calcium silver silicide (CaAg₂Si₂) [I4/mmm, No. 139], ε_biax = -2.4% in the (100) plane by DFT-PBEsol -> density of states within about 0.2 eV of the Fermi level 0.272 states/eV per atom, energy relative to the unstrained cell 13.10 meV/atom, mean in-plane stress, positive in tension -4.877 GPa
Pb₂InPd₂RuMg₃ [Amm2, No. 38], lattice fixed to that of Mg₃RuPd₂InGe₂ by DFT-PBEsol (remark: doubtful) -> density of states within about 0.2 eV of the Fermi level 0.382 states/eV per atom
CuMoFe₂Pt₄ intermetallic [P4/mmm, No. 123], ε_biax = -0.75% in the (001) plane by DFT (r2SCAN) -> density of states within about 0.2 eV of the Fermi level 0.528 states/eV per atom, spin polarisation near the Fermi level -20.63 %, largest spin moment on one atom 3.261 μB, energy relative to the unstrained cell 1.872 meV/atom, mean in-plane stress, positive in tension -2.707 GPa
barium lutetium ruthenium oxide (Ba₂LuRuO₆) [P4/mmm, No. 123], lattice fixed to that of Sr₂LuRuO₆ by vdW-DF2 -> density of states within about 0.2 eV of the Fermi level 0.385 states/eV per atom, largest spin moment on one atom 1.622 μB [experimental value: unstrained Ba2LuRuO6 (Fm-3m): ordered moment 2.06 μB (powder, for Ru, neutron diffraction)]
iron magnesium germanide (FeMg₆Ge₂) [P-62m, No. 189], ε_biax = -1.5% in the (11-20) plane by hybrid DFT (HSE06) -> density of states within about 0.2 eV of the Fermi level 0.260 states/eV per atom, spin polarisation near the Fermi level -21.79 %, largest spin moment on one atom 3.124 μB
W2Co3Ag3 [Amm2], +2.25% shear strain between [100] and [001] by DFT (LDA) -> density of states within about 0.2 eV of the Fermi level 1.030 states/eV per atom
La3BiSe2 [P-3m1], +1.5% biaxial strain in the (0001) plane by hybrid DFT (HSE06) -> density of states within about 0.2 eV of the Fermi level 0.368 states/eV per atom
Ta₃Cu₅ intermetallic [P4/mmm, No. 123] by LDA (VWN) -> density of states within about 0.2 eV of the Fermi level 0.808 states/eV per atom
Sc₆FeAg₂ intermetallic [Amm2, No. 38], ε_biax = +0.8% in the (010) plane by DFT-PBEsol -> density of states within about 0.2 eV of the Fermi level 1.617 states/eV per atom, energy relative to the unstrained cell 0.755 meV/atom, mean in-plane stress, positive in tension 0.477 GPa
MnPt₆Ni intermetallic [P4/mmm, No. 123] by DFT-PBEsol -> density of states within about 0.2 eV of the Fermi level 1.262 states/eV per atom, spin polarisation near the Fermi level 0.90 %, largest spin moment on one atom 3.613 μB, magnetocrystalline anisotropy (positive for an easy axis) -0.205 meV/atom, magnetocrystalline anisotropy per volume (positive for an easy axis) -2.310 MJ/m³, orbital moment of the most magnetic element 0.040 μB
MgSc₄Al₅ intermetallic [P4/mmm, No. 123], (001)-plane biaxial strain: +3%, cell clamped out of plane by DFT (r2SCAN) -> density of states within about 0.2 eV of the Fermi level 0.546 states/eV per atom, energy relative to the unstrained cell 16.68 meV/atom, mean in-plane stress, positive in tension 4.390 GPa
UNBr [P4/nmm, No. 129] by rVV10+SOC (remark: doubtful) -> density of states within about 0.2 eV of the Fermi level 1.007 states/eV per atom
PtLi₇ intermetallic [Fm-3m, No. 225], ε_biax = +1% in the (001) plane by MS-B86bl (remark: doubtful: the k-mesh, or the interpolation on it, may be too coarse) -> density of states within about 0.2 eV of the Fermi level 0.349 states/eV per atom
Pt2PdMn3 [P3m1] by HSE12 (remark: not the ground state) -> density of states within about 0.2 eV of the Fermi level 0.353 states/eV per atom, spin polarisation near the Fermi level -23.53 %, largest spin moment on one atom 4.441 μB
CoAl₃ intermetallic [P6₃/mmc, No. 194], +1.5% [0001] uniaxial strain by DFT-PBEsol -> density of states within about 0.2 eV of the Fermi level 0.215 states/eV per atom, energy relative to the unstrained cell 2.695 meV/atom, uniaxial stress, positive in tension 4.078 GPa
Sc₄Ag₂MgAl intermetallic [R-3m, No. 166], +0.75% [11-20] uniaxial strain by DFT-PBEsol -> density of states within about 0.2 eV of the Fermi level 1.065 states/eV per atom, energy relative to the unstrained cell 0.291 meV/atom, uniaxial stress, positive in tension 0.635 GPa